{"formula": "Ti2ZrCN2", "sg": "P3m1", "xc": "r2SCAN meta-GGA", "density of states within about 0.2 eV of the Fermi energy [states/eV per atom]": 0.372}
{"formula": "ZnVO2S", "sg": "P4/mmm", "xc": "DFT (PBE)", "density of states within about 0.2 eV of the Fermi energy [states/eV per atom]": 0.307, "max. atomic spin moment m_s [Bohr magnetons]": 0.737}
{"formula": "FeCo2Pt", "sg": "Pmm2", "case": "+2.4% uniaxial strain along [010]", "xc": "DFT (PBEsol)", "density of states within about 0.2 eV of the Fermi energy [states/eV per atom]": 0.942, "spin polarization around the Fermi energy [%]": -59.20, "max. atomic spin moment m_s [Bohr magnetons]": 2.722, "total energy per atom referenced to zero strain [meV/atom]": 6.970, "σ_uniaxial (tensile > 0) [GPa]": 7.776}
{"formula": "Mo6WNb", "sg": "Pmmm", "case": "+2.4% strain applied along the [100] axis", "xc": "DFT (PBE)", "density of states within about 0.2 eV of the Fermi energy [states/eV per atom]": 0.532, "total energy per atom referenced to zero strain [meV/atom]": 10.04, "σ_uniaxial (tensile > 0) [GPa]": 8.596}
{"formula": "MoSi2-type CuHf2", "sg": "I4/mmm", "xc": "DFT (PBEsol)", "density of states within about 0.2 eV of the Fermi energy [states/eV per atom]": 0.499, "Fermi velocity averaged over the Fermi surface [10⁵ m/s]": 4.096, "direction-averaged Drude plasma frequency [eV]": 3.724, "in-plane Drude plasma frequency [eV]": 3.896, "Drude plasma frequency for light polarized along c [eV]": 3.354, "orientationally averaged ρλ figure of merit [10⁻¹⁶ Ω m²]": 17.13}
{"formula": "zinc-blende TaC", "xc": "DFT (PBE)", "density of states within about 0.2 eV of the Fermi energy [states/eV per atom]": 0.355, "Fermi velocity averaged over the Fermi surface [10⁵ m/s]": 6.993}
{"formula": "MoSi", "sg": "P213", "case": "+2.4% equibiaxial strain in (110), other strain components zero", "xc": "DFT (PBE)", "density of states within about 0.2 eV of the Fermi energy [states/eV per atom]": 0.728, "total energy per atom referenced to zero strain [meV/atom]": 24.33, "direction-averaged in-plane stress σ_ip (positive for tension) [GPa]": 10.74}
{"formula": "GeSiCSn", "sg": "Pmm2", "xc": "DFT-LDA", "density of states within about 0.2 eV of the Fermi energy [states/eV per atom]": 0.274, "Fermi velocity averaged over the Fermi surface [10⁵ m/s]": 8.225}
{"formula": "Na6CO", "sg": "P-6m2", "xc": "PBE+D3(BJ)", "density of states within about 0.2 eV of the Fermi energy [states/eV per atom]": 0.306}
{"formula": "WTi2Ge6", "sg": "C222", "case": "+3% (001) biaxial strain", "xc": "DFT (PBEsol)", "density of states within about 0.2 eV of the Fermi energy [states/eV per atom]": 0.329, "total energy per atom referenced to zero strain [meV/atom]": 25.05, "direction-averaged in-plane stress σ_ip (positive for tension) [GPa]": 8.279}
{"formula": "WNb2Ta2C5", "sg": "R-3m", "xc": "DFT (PBEsol)", "remark": "doubtful: the k-mesh, or the interpolation on it, may be too coarse", "density of states within about 0.2 eV of the Fermi energy [states/eV per atom]": 0.368}
{"formula": "InCuAuCo", "sg": "F-43m", "xc": "revPBE", "density of states within about 0.2 eV of the Fermi energy [states/eV per atom]": 0.671, "Fermi velocity averaged over the Fermi surface [10⁵ m/s]": 4.396, "spin polarization around the Fermi energy [%]": -33.96, "max. atomic spin moment m_s [Bohr magnetons]": 0.668}
{"formula": "L12 Au3Pd", "sg": "Pm-3m", "case": "-1.5% strain applied along the [001] axis", "xc": "WC", "remark": "doubtful", "density of states within about 0.2 eV of the Fermi energy [states/eV per atom]": 0.319}
{"formula": "NbTa2TiC4", "sg": "R3m", "case": "+1% (0001) biaxial strain", "xc": "DFT (PBEsol)", "density of states within about 0.2 eV of the Fermi energy [states/eV per atom]": 0.320, "total energy per atom referenced to zero strain [meV/atom]": 4.163, "direction-averaged in-plane stress σ_ip (positive for tension) [GPa]": 6.186}
{"formula": "MnBaS3", "sg": "P63/mmc", "case": "spin-restricted", "xc": "DFT (PBE)", "density of states within about 0.2 eV of the Fermi energy [states/eV per atom]": 1.029}
{"formula": "Sn2Zn3Pt3", "sg": "Pmm2", "case": "+2% strain applied along the [100] axis", "xc": "SCAN", "density of states within about 0.2 eV of the Fermi energy [states/eV per atom]": 0.267}
{"formula": "FePd", "sg": "P-6m2", "lab value": "FePd (CuAu type, P4/mmm): ordered moment = 2.9 μB (for Fe, ordered state)", "xc": "DFT (PBEsol)", "density of states within about 0.2 eV of the Fermi energy [states/eV per atom]": 0.900, "Fermi velocity averaged over the Fermi surface [10⁵ m/s]": 3.530, "spin polarization around the Fermi energy [%]": -68.72, "max. atomic spin moment m_s [Bohr magnetons]": 2.899, "direction-averaged Drude plasma frequency [eV]": 6.076, "in-plane Drude plasma frequency [eV]": 6.512}
{"formula": "B1 CrN", "lab value": "ordered moment = 2.4 μB (for Cr, in the orthorhombic phase below the Néel point, by neutron diffraction)", "xc": "DFT-LDA", "remark": "not the ground state", "density of states within about 0.2 eV of the Fermi energy [states/eV per atom]": 0.846, "Fermi velocity averaged over the Fermi surface [10⁵ m/s]": 3.435, "spin polarization around the Fermi energy [%]": 16.33, "max. atomic spin moment m_s [Bohr magnetons]": 1.262}
{"formula": "VTiSiGe", "sg": "Pmm2", "xc": "DFT-LDA", "density of states within about 0.2 eV of the Fermi energy [states/eV per atom]": 0.676}
{"formula": "β-brass (CuZn)", "sg": "Pm-3m", "case": "at 5 GPa", "xc": "DFT (PBE)", "density of states within about 0.2 eV of the Fermi energy [states/eV per atom]": 0.246, "Fermi velocity averaged over the Fermi surface [10⁵ m/s]": 13.49, "direction-averaged Drude plasma frequency [eV]": 9.695, "orientationally averaged ρλ figure of merit [10⁻¹⁶ Ω m²]": 7.112}
{"formula": "Zn3PAs", "sg": "Pmm2", "case": "keeping the Zn3PSb lattice", "xc": "DFT (PBEsol)", "density of states within about 0.2 eV of the Fermi energy [states/eV per atom]": 0.158}
{"formula": "NbS2", "sg": "R-3m", "xc": "rVV10", "density of states within about 0.2 eV of the Fermi energy [states/eV per atom]": 0.568, "Fermi velocity averaged over the Fermi surface [10⁵ m/s]": 4.555}
{"formula": "Ni5Gd", "sg": "P6/mmm", "case": "uniaxial [11-20] strain of +3%, laterally clamped", "xc": "DFT (PBEsol)", "density of states within about 0.2 eV of the Fermi energy [states/eV per atom]": 1.140, "spin polarization around the Fermi energy [%]": -15.69, "max. atomic spin moment m_s [Bohr magnetons]": 6.871, "total energy per atom referenced to zero strain [meV/atom]": 8.863, "σ_uniaxial (tensile > 0) [GPa]": 6.936}
{"formula": "α-WC", "case": "+0.5% (0001) biaxial strain", "xc": "DFT (PBE)", "density of states within about 0.2 eV of the Fermi energy [states/eV per atom]": 0.149, "total energy per atom referenced to zero strain [meV/atom]": 1.390, "direction-averaged in-plane stress σ_ip (positive for tension) [GPa]": 4.248, "Fermi velocity averaged over the Fermi surface [10⁵ m/s]": 4.991}